With r2SCAN meta-GGA, we obtain for GaAl2B2Sb5 in R3m (-1% uniaxial strain along [0001]) (remark: without LO-TO splitting) a top zone-centre optical mode of 579 cm⁻¹.

With GLLB-SC, we obtain for BaSr₃Mg₂As₄ in Cm (+1.5% axial strain along [001] at fixed cross-section) a calculated minimum direct band gap of 2.317 eV.

With optB88-vdW, we obtain for MgGeN2 in I-42d a calculated minimum direct band gap of 2.698 eV. Measurements on MgGeN2 (Pna21) find a band gap of 4.28 eV (film, optical transmittance).

With MACE-MPA-0 (machine-learned potential), we obtain for CaGa₂B₂O₇ in R32 (under 2 GPa pressure) a cell volume per atom of 13.9 Å3/atom.

With GGA-PBEsol, we obtain for Ca₂CuAuO₄ in P4/mmm a C33 of 153.2 GPa, a C44 of 0.84 GPa and a Poisson's ratio (Hill) of 0.407.

Calculations on Pt2Ge in I4/mmm (on the lattice of Pt2Si) with r2SCAN meta-GGA yield a phonon-limited in-plane resistivity ρ_ab at 300 K of 5.631 μΩ cm, a c-axis resistivity due to electron-phonon scattering at 300 K of 3.805 μΩ cm, an electron-phonon coupling constant λ of 0.297 and an electron mean free path (EMFP) at 300 K of 31.34 nm.

Calculations on CrMnCoSi in F-43m with GGA-PBEsol (remark: doubtful) yield a C12 of 178.7 GPa, a C44 of 145.7 GPa, a largest local spin magnetic moment μ_spin of 2.411 μ_B, a Poisson's ratio (Hill) of 0.296, an isotropic aggregate V_P of 7.005 km/s and a polycrystalline shear wave velocity of 3.773 km/s.

With HSE06 hybrid DFT, we obtain for TlHF₂ in R-3m (+1% axial strain along [0001] at fixed cross-section) a calculated minimum direct band gap of 5.664 eV.

With HISS, we obtain for MgPb₃S₄ in P3m1 a m_e* of 0.55 m₀.

Calculations on AlB₃Sb₃As in Cm with GGA-PBEsol yield a cell volume per atom of 19.1 Å3/atom.

Calculations on TiV₂Ga₃ in Cmmm with r2SCAN meta-GGA yield a density of states within about 0.2 eV of the Fermi energy of 0.484 states/eV per atom.

With PBEsol+D3, we obtain for In₂Sb₂TeSe₅ in Pm a m_e* of 0.25 m₀.

Calculations on Zn5S2Se3 in R3m with r2SCAN meta-GGA (remark: without LO-TO splitting) yield a top zone-centre optical mode of 331 cm⁻¹.

Calculations on Au3N in Pm-3m with HSE06 hybrid DFT (remark: without LO-TO splitting) yield a top zone-centre optical mode of 469 cm⁻¹.

Calculations on NbVRh₂Pt₂Zn₂ in C222 with GGA-PBEsol yield a cell volume per atom of 14.1 Å3/atom.

With PET-MAD-S 1.6 (machine-learned potential), we obtain for ThSiSe in I4/mmm (remark: without LO-TO splitting) a top zone-centre optical mode of 285 cm⁻¹.

With r2SCAN meta-GGA, we obtain for Sr3CaGe4 in Cm an avg. distance from Sr to its 15 NNs of 3.662 angstrom and an avg. distance from Ca to its 15 NNs of 3.652 angstrom.

Calculations on NiSiGe in F-43m with optPBE-vdW yield a softest optical mode frequency at q = 0 (negative if unstable) of 205.6 cm⁻¹.

With HSE06 hybrid DFT, we obtain for Sr5MgO6 in C2/m (+3% biaxial strain in the (100) plane, other dimensions held) a calculated minimum direct band gap of 4.596 eV.

With HISS, we obtain for In₂Ga₂Sb₃As in P4mm (remark: doubtful: the cell and its end members may not have kept one structure) a mixing energy relative to InGaSb₂ and InGaAs₂ in the P4/nmm structure of 11.46 meV atom⁻¹.

Calculations on Cs₃Au₂Br in Immm (under 1 GPa pressure) with HSE06 hybrid DFT (remark: without LO-TO splitting) yield a top zone-centre optical mode of 82 cm⁻¹.

With PET-OMat-S (machine-learned potential), we obtain for PdPt₅Cu₂ in I4/mmm a bulk modulus B_0 of 208 GPa.

With HSE06 hybrid DFT, we obtain for SrAgI₂Br in C2 (remark: without LO-TO splitting) a top zone-centre optical mode of 142 cm⁻¹.

With r2SCAN meta-GGA, we obtain for Zn4HgTe5 in R3m (on the lattice of Cd4HgTe5) a mean NN distance of 2.800 angstrom and a Zn-site bond length averaged over the 4 nearest neighbours of 2.819 angstrom.

Calculations on PdNiP in P-62m with r2SCAN meta-GGA (remark: without LO-TO splitting) yield a top zone-centre optical mode of 336 cm⁻¹.

Calculations on rhombohedral double perovskite Ba₂BiTaO₆ with r²SCAN+D3(BJ)-ATM yield a static k value of 98.2.

With r2SCAN meta-GGA, we obtain for scandium dioxide in C2/m (remark: without LO-TO splitting) a top zone-centre optical mode of 964 cm⁻¹.

With TM, we obtain for In₃Li in Pm-3m a cell volume per atom of 21.9 Å3/atom.

Calculations on Ta₂TiCo₉ in P-3m1 with HSE06 hybrid DFT yield an enthalpy of formation of 0.20 eV per atom.

Calculations on Zr6NiGa2 in P-62m (at 6 GPa) with PET-MAD-S 1.6 (machine-learned potential) yield a softest optical mode frequency at q = 0 (negative if unstable) of 102.8 cm⁻¹.

With DFT-LDA, we obtain for B19 MoRh in Pmma a cell volume per atom of 14.0 Å3/atom.

With GGA-PBEsol, we obtain for Fr2MoAgCl6 in Fm-3m (on the lattice of Fr2MoAgBr6) a largest local spin magnetic moment μ_spin of 2.219 μ_B.